Computed values

Mo5O14Cl2 (Cm); r2SCAN+rVV10; V/N 15 Å^3/atom
MnCoIrSi (R-3m); DFT-r2SCAN; V/N 12 Å^3/atom
YMn4In (F-43m); DFT-r2SCAN; V/N 18 Å^3/atom
rhombohedral As; DFT-PBE; V/N 23 Å^3/atom [lab value: volume = 21.33 Å³/atom (78 K, diffraction)]
RbAg2VS4 (I-42m); DFT-r2SCAN; V/N 24 Å^3/atom
MoSi2O5(PO4) (Ccc2); r2SCAN+U; V/N 13 Å^3/atom
Li3CoO4 (P2/c); r2SCAN+U+rVV10; V/N 8 Å^3/atom
BeSbF5 (Pna21); r2SCAN+rVV10; V/N 13 Å^3/atom